Calculated properties

According to PBE, a (1 0 0)-oriented PtPd surface (C2/m) (t_film = 4.6 Å) has a calculated bandgap of 0.00 eV.
According to PBE, a (11-20)-oriented Ti₂C surface (R-3m) (t_film = 7.6 Å) has a calculated bandgap of 0.00 eV.
According to r2SCAN, cubic SrTiO₃ (Pm-3m) has a calculated bandgap of 2.33 eV. Experiment gives SrTiO3 (Pm-3m) a band gap of 3.2 eV (cubic perovskite).
According to PBE+D3(BJ), In₈AlGaP₆As₄ (P1) has a calculated bandgap of 0.35 eV.
At the PBE0@PBE level, the (110) surface of zinc-blende CdTe (F-43m) (9.4 Å film) shows a calculated bandgap of 2.72 eV. In experiments on bulk CdTe (F-43m), the band gap is 1.44 eV.
According to PBEsol, a (0001)-oriented Zn₂Ti₃O₈ surface (R-3m) (t_film = 14.1 Å) has a calculated bandgap of 2.25 eV.
At the PBE level, YScIn₄Al₂N₈ (Fmm2) shows a calculated bandgap of 0.46 eV.
At the PBE level, the (11-20) surface of RbTlSnF6 (P3m1) (6.2 Å film) shows a calculated bandgap of 4.85 eV.